Within PBEsol, MgMnO3 [Cmcm] (remark: not the ground state) is found to have an atomic volume of 13.5 Å^3/atom.

Within PBEsol, Cs2NiBrCl5 [I4mm, #107] is found to have an atomic volume of 28.9 Å^3/atom.

CdZn7O8 [P3m1, #156] ((11-20) biaxial strain, ε = -1%) was studied in HSE06, where its atomic volume equals 12.4 Å^3/atom.

Within r²SCAN, UCdO4 [R-3m, #166] is found to have an atomic volume of 12.6 Å^3/atom. Experimentally, UCdO4 (Cmmm) has a volume of 14.09 Å³/atom (diffraction).

OsO4 [I-42m] (at 4 GPa) was studied in PET-OMat-S+D3(BJ) (machine-learned potential), where its atomic volume equals 13.7 Å^3/atom. Experimentally, OsO4 (C2) at ambient pressure has a volume of 16.43 Å³/atom (diffraction).

Within SG4, Li2BeSnSe4 [I-4, #82] (pressurized to 1 GPa) is found to have an atomic volume of 22.0 Å^3/atom.

Within r2SCAN-L, C15 ZrCo2 [Fd-3m] (+1% biaxial strain in the (001) plane) is found to have an atomic volume of 13.6 Å^3/atom. In the lab, unstrained ZrCo2 (Fd-3m) shows a volume of 13.89 Å³/atom (diffraction).

Within SevenNet-l3i5 (machine-learned potential), TiV2NbO8 [C222, #21] is found to have an atomic volume of 12.2 Å^3/atom.

YNbSe4 [C2/c, #15] was studied in PBEsol, where its atomic volume equals 23.9 Å^3/atom.

krypton (Kr) [P6_3/mmc, #194] was studied in LDA, where its atomic volume equals 37.5 Å^3/atom.

Mg5RhZn [P4/mmm, #123] was studied in PET-OMAD-S (machine-learned potential), where its atomic volume equals 19.4 Å^3/atom.

Within GFN1-xTB (tight binding), Al6AsP5 [Cm, #8] (uniaxial strain ε = +2% along [001]) is found to have an atomic volume of 21.6 Å^3/atom.

LaSc2ZnN [P4/mmm, #123] was studied in r²SCAN, where its atomic volume equals 20.1 Å^3/atom.

FeCu2Au [R-3m, #166] was studied in EAM (force field), where its atomic volume equals 13.5 Å^3/atom.

Ir2NiCuAl6 [Amm2, #38] (pressurized to 2.5 GPa) was studied in r²SCAN, where its atomic volume equals 13.3 Å^3/atom.

Within PET-OMat-S+D3(BJ) (machine-learned potential), Au2SiSe3 [Cc, #9] is found to have an atomic volume of 23.0 Å^3/atom.

Within PET-OMat-S (machine-learned potential), HgPbZn2S3Se [Cm, #8] is found to have an atomic volume of 27.0 Å^3/atom.

Pt4PdFe7 [P-1, #2] was studied in PET-OMat-S (machine-learned potential), where its atomic volume equals 13.7 Å^3/atom.

GaAl2B2P5 [R3m, #160] was studied in r2SCAN+D3(BJ), where its atomic volume equals 16.6 Å^3/atom.

W8Pt [I4/mmm] was studied in GAM, where its atomic volume equals 16.0 Å^3/atom.

GaCuSO [R3m, #160] was studied in MACE-MPA-0 (machine-learned potential), where its atomic volume equals 15.3 Å^3/atom.

Within HSE12+SOC, Y2CrMoCSi2 [Cm, #8] is found to have an atomic volume of 16.4 Å^3/atom.

Within SevenNet-l3i5 (machine-learned potential), Rb2ZnCl2Br2 [I4/mmm, #139] is found to have an atomic volume of 31.8 Å^3/atom.

SrPtO3 [Cmcm, #63] was studied in SCAN+rVV10, where its atomic volume equals 12.3 Å^3/atom.